Simulation summary

DFT (r2SCAN) run on Nb3MoN4 (P-6m2) finished: atomic volume = 11 Å³ per atom
DFT (r2SCAN) run on cubic perovskite calcium titanate finished: atomic volume = 11 Å³ per atom [measured: CaTiO3 (Pnma): volume 11.17 Å³/atom (diffraction)]
DFT (r2SCAN) run on yttrium oxytelluride (P3̄m1) finished: atomic volume = 19 Å³ per atom
DFT (r2SCAN) run on Re₂B (P6₃/mmc) finished: atomic volume = 12 Å³ per atom
r2SCAN+D4 run on tetragonal silver iodide (P4/nmm) finished: atomic volume = 32 Å³ per atom [measured: AgI (P6mm): volume 34.45 Å³/atom (diffraction)]
r2SCAN+rVV10 run on Pd₂RbTe₃ (R3̄m) finished: atomic volume = 30 Å³ per atom
r2SCAN+rVV10 run on GeSiTe₃ (R3̄) finished: atomic volume = 33 Å³ per atom
DFT (r2SCAN) run on IrCo₄Fe (P4/mmm) finished: atomic volume = 12 Å³ per atom